{"compound": "cubic Ba₃AsI₃", "method": "r²SCAN+rVV10", "cell volume per atom [Å3/atom]": 46}
{"compound": "BaZn(BO₃)F", "space_group": "P-6, no. 174", "method": "hybrid DFT (HSE06)", "cell volume per atom [Å3/atom]": 14, "experiment": "volume = 13.59 Å³/atom (diffraction)"}
{"compound": "TmMgIn", "space_group": "P-62m, no. 189", "method": "DFT (PBE)", "cell volume per atom [Å3/atom]": 25}
{"compound": "B2 ScRh", "space_group": "Pm-3m, no. 221", "method": "DFT (r2SCAN)", "cell volume per atom [Å3/atom]": 17, "experiment": "volume = 16.45 Å³/atom (diffraction)"}
{"compound": "cerium brannerite (CeTi₂O₆)", "method": "r²SCAN+U", "cell volume per atom [Å3/atom]": 12, "experiment": "CeTi2O6 (C2/c): volume = 12.28 Å³/atom (diffraction)"}
{"compound": "Gd₂MgMnO₆", "space_group": "R-3, no. 148", "method": "r²SCAN+U", "cell volume per atom [Å3/atom]": 11}
{"compound": "Mn₄As₂Te", "space_group": "R-3m, no. 166", "method": "hybrid DFT (HSE06)", "cell volume per atom [Å3/atom]": 21}
{"compound": "LaAcAg₂P₄", "space_group": "Cm, no. 8", "method": "r²SCAN+rVV10", "cell volume per atom [Å3/atom]": 22}
{"compound": "kalsilite (KAlSiO4)", "space_group": "P63", "method": "DFT (PBE)", "cell volume per atom [Å3/atom]": 15, "experiment": "volume = 14.35 Å³/atom (diffraction)"}
{"compound": "NaLa₂VO₆", "space_group": "P2₁/c, no. 14", "system": "treated as non-magnetic", "method": "DFT (r2SCAN)", "cell volume per atom [Å3/atom]": 13}
{"compound": "Ca₃La₂Ta₂N₆", "space_group": "I4/mmm, no. 139", "method": "DFT (r2SCAN)", "cell volume per atom [Å3/atom]": 19}
{"compound": "BaZr(BO₃)₂ (barium zirconium borate)", "space_group": "R-3m, no. 166", "method": "DFT (r2SCAN)", "cell volume per atom [Å3/atom]": 13, "experiment": "BaZr(BO3)2 (R3c): volume = 13.07 Å³/atom (diffraction)"}
{"compound": "MoCoB2", "space_group": "Pnma", "method": "DFT (r2SCAN)", "cell volume per atom [Å3/atom]": 9}
{"compound": "Sr₂Bi₂Fe₄O₁₁", "space_group": "Amm2, no. 38", "method": "DFT (r2SCAN)", "cell volume per atom [Å3/atom]": 13}
{"compound": "LaWN₃ (lanthanum tungsten nitride)", "space_group": "R-3c, no. 167", "system": "treated as non-magnetic", "method": "DFT (r2SCAN)", "cell volume per atom [Å3/atom]": 13}
{"compound": "Ba₂CeReO₆", "space_group": "C2/m, no. 12", "method": "r²SCAN+U", "cell volume per atom [Å3/atom]": 15}
{"compound": "MnScO(AsO₄)", "space_group": "C2/c, no. 15", "method": "r²SCAN+U", "cell volume per atom [Å3/atom]": 13}
{"compound": "TbIrAl4Si2", "space_group": "P4/mmm", "method": "DFT (PBE)", "cell volume per atom [Å3/atom]": 18}
{"compound": "CsAgCrF₆", "space_group": "Imma, no. 74", "method": "r²SCAN+rVV10", "cell volume per atom [Å3/atom]": 16}
{"compound": "ordered Rb₀.₅K₁.₅O", "space_group": "P-4m2, no. 115", "method": "DFT (r2SCAN)", "cell volume per atom [Å3/atom]": 23}
{"compound": "BaZn(CO₃)₂", "space_group": "R-3c, no. 167", "method": "DFT (r2SCAN)", "cell volume per atom [Å3/atom]": 12}
{"compound": "suredaite (PbSnS₃)", "method": "r²SCAN+rVV10", "cell volume per atom [Å3/atom]": 25}
{"compound": "MgHg₂", "space_group": "Pnma, no. 62", "method": "DFT (r2SCAN)", "cell volume per atom [Å3/atom]": 22, "experiment": "MgHg2 (I4/mmm): volume = 21.60 Å³/atom (diffraction)"}
{"compound": "MnFeBeB", "space_group": "Pmc21", "method": "DFT (r2SCAN)", "cell volume per atom [Å3/atom]": 9}